Within HSE, Os2P2NCl(010) (Pc, No. 7) (16.8 Å film) is found to have an ionization potential (IP) of 5.31 eV. Within TPSS, the (001) surface of anatase-type ZrO2 (I41/amd) (16.2 Å film) is found to have an ionization potential (IP) of 5.90 eV. Within DFT-LDA, a sheet of 3R-MoS2 (R3m) (1 layer) is found to have an ionization potential (IP) of 6.15 eV. Experimentally, MoS2 (2H monolayer, P63/mmc) has an ionisation energy of 6.02 eV (monolayer, UPS). Within r2SCAN+D3(BJ), the (110) surface of InN (F-43m) (7.1 Å film) is found to have an ionization potential (IP) of 5.44 eV. A 2D sheet of LiBiCl4 (C2/m, No. 12) (1 layer) was studied in PBEsol+D3(BJ), where its ionization potential (IP) equals 7.44 eV. Within GGA-PBE, the (001) surface of BiSeCl (Pnma) (15.6 Å film) is found to have an ionization potential (IP) of 6.05 eV. The (11-20) surface of ZrSiC2 (P3m1) (6.6 Å film) was studied in GGA-PBEsol, where its ionization potential (IP) equals 3.92 eV. AlB2N2P(100) (Imm2, No. 44) (5.3 Å film) was studied in GGA-PBEsol, where its ionization potential (IP) equals 4.40 eV. TaVO5(010) (P21/m, No. 11) (5.6 Å film) was studied in DFT-LDA, where its ionization potential (IP) equals 7.23 eV. Within HSE06@PBE, a sheet of AsSbSTe2 (under +1.5% of biaxial strain in its plane) (remark: doubtful) is found to have an ionization potential (IP) of 6.10 eV. Within HSEsol, a 2D sheet of WSSe (P-3m1, No. 164) (1 layer) (remark: doubtful) is found to have an ionization potential (IP) of 5.55 eV. Within GGA-PBE, B1 silver chloride(001) (10.9 Å film) is found to have an ionization potential (IP) of 5.41 eV. In the lab, AgCl (Fm-3m) shows an ionisation energy of 6 eV (photoemission threshold). germanium(100) (I4/mmm, No. 139) (10.3 Å film, hydrogen-capped) was studied in GGA-PBE, where its ionization potential (IP) equals 4.47 eV. zinc oxide(100) (P42/mnm, No. 136) (8.3 Å film) was studied in r²SCAN, where its ionization potential (IP) equals 5.68 eV. As measured, ZnO (P63mc) has an ionisation energy of 7.47 eV. Within GGA-PBE, the (110) surface of zinc-blende InSb (F-43m) (14.1 Å film) is found to have an ionization potential (IP) of 4.52 eV. As measured, it has an ionisation energy of 4.77 eV (single crystal, (110) face, 300 K, p-type, 5e14 cm-3, photoelectric emission). Within r2SCAN+rVV10, a 2D sheet of boron nitride (P-6m2, No. 187) (1 layer) is found to have an ionization potential (IP) of 6.04 eV. Within DFT-LDA, a 2D sheet of MnBi2S4 (R-3m, No. 166) (1 layer) is found to have an ionization potential (IP) of 5.69 eV. GeSiN2O(010) (Cm, No. 8) (9.0 Å film) was studied in GGA-PBE, where its ionization potential (IP) equals 6.52 eV. Within DFT-LDA, Ga3PAsSb(11-20) (P3m1, No. 156) (6.2 Å film) is found to have an ionization potential (IP) of 5.11 eV. silica(010) (Pna21, No. 33) (14.3 Å film) was studied in HSE06@PBE, where its ionization potential (IP) equals 9.46 eV. Experimentally, SiO2 (amorphous) has an ionisation energy of 9.4 eV. Within GGA-PBE, a (100)-oriented film of alumina (about 12 Å thick, with Ga for the outermost Al) is found to have an ionization potential (IP) of 7.22 eV. Within HSE03, In3PSb2(010) (Imm2, No. 44) (13.4 Å film) is found to have an ionization potential (IP) of 4.82 eV. Within PBE+D4, the (11-20) surface of InAlN2 (P3m1) (5.0 Å film) is found to have an ionization potential (IP) of 5.13 eV. ordered HgS0.5Se0.5(10-10) (P63mc, No. 186) (11.3 Å film) was studied in DFT-LDA, where its ionization potential (IP) equals 5.66 eV. A sheet of Ga2TeSe was studied in GGA-PBE (remark: doubtful), where its ionization potential (IP) equals 5.22 eV. Within GGA-PBEsol, Ga2AlAs3(010) (Imm2, No. 44) (18.1 Å film) is found to have an ionization potential (IP) of 5.10 eV. Within GGA-PBEsol, CuPt-ordered In0.5Al0.5P(11-20) (6.0 Å film) is found to have an ionization potential (IP) of 5.49 eV. CuInSSe(010) (Cc, No. 9) (12.2 Å film) was studied in GGA-PBE, where its ionization potential (IP) equals 5.02 eV. Cd2ZnS3(11-20) (P3m1, No. 156) (8.1 Å film) was studied in PBE+D3(BJ), where its ionization potential (IP) equals 6.04 eV. A 2D sheet of SnBiSbS4 (R3m, No. 160) (2 layers) was studied in r2SCAN+rVV10 (remark: doubtful), where its ionization potential (IP) equals 6.03 eV. Within optB86b-vdW, a 2D sheet of 2H-tin disulfide (1 layer) is found to have an ionization potential (IP) of 6.87 eV. In the lab, SnS2 (P-3m1) shows an ionisation energy of 6.44 eV (single crystal, 300 K, slight surface contamination, possible band bending, XPS). Within HSE06@PBE, ordered AlP0.5As0.5(11-20) (R3m, No. 160) (6.0 Å film) is found to have an ionization potential (IP) of 5.87 eV.